crystal & space group & theory & remark & ΔH$_f$ [eV/atom] & measured \\
\hline
AlAu$_2$Pd$_3$ & Cmmm, orthorhombic & OFR2 & doubtful: it includes the strain energy of another functional's geometry & -0.45 & - \\
Ni$_4$Ru$_3$FeNb$_4$Mg$_4$ & P$\bar{4}$3m, cubic & DFT-r2SCAN & - & -0.13 & - \\
Lu4PdAuCu2 & Pm & vdW-DF-C09 & doubtful: it includes the strain energy of another functional's geometry & -0.58 & - \\
Sc$_4$CP$_2$ & Pbam, orthorhombic & MACE-MPA-0 (machine-learned potential) & - & -1.09 & - \\
HfNbPd & P4/nmm & r2SCAN+D3(BJ)-ATM+SOC & - & -0.44 & - \\
beta-MoMgO$_4$ & - & SOGGA11 & - & -2.14 & formation enthalpy -1400 kJ/mol, or -2.419 eV/atom (298 K, Kubaschewski's thermochemical tables) \\
Pt$_2$ScY & Fm$\bar{3}$m, cubic & DFT-r2SCAN & - & -1.27 & - \\
GaAl$_2$Li$_4$BSe$_8$ & C2, monoclinic & PET-OMat-S (machine-learned potential) & - & -0.90 & - \\
HgCu$_2$SiSe$_2$Te$_2$ & Fmm2, orthorhombic & r2SCAN+D3(BJ) & doubtful: it includes the strain energy of another functional's geometry & -0.21 & - \\
Ni$_2$CoMn & I4/mmm, tetragonal & DFT-HSE06 & doubtful: it includes the strain energy of another functional's geometry & -0.07 & - \\
Cu$_6$Pt$_5$Ni$_3$Co$_2$ & P1, triclinic & DFT-r2SCAN & - & -0.01 & - \\
TiGe$_2$ & P6$_2$22, hexagonal & GAM & doubtful: it includes the strain energy of another functional's geometry & -0.51 & - \\
Ni$_2$Ti$_3$Si$_4$ & C2/m, monoclinic & DFT (LDA) & doubtful: it includes the strain energy of another functional's geometry & -0.77 & - \\
ordered AlAs$_{0.125}$P$_{0.375}$Sb$_{0.5}$ & R$\bar{3}$m, rhombohedral & DFT-r2SCAN & - & -0.13 & - \\
Pt$_4$Mo$_5$ & I4/mmm, tetragonal & DFT-PBEsol & - & -0.24 & - \\
Ti2InS & R-3m & DFT-r2SCAN & - & -0.88 & - \\